Pu(TeO3)2 (P21/c): calculated and measured properties

Volume: measured: 14.92 Å³/atom (diffraction) | calculated: r2SCAN+U 15.31 Å³/atom; r²SCAN 15.3 Å³/atom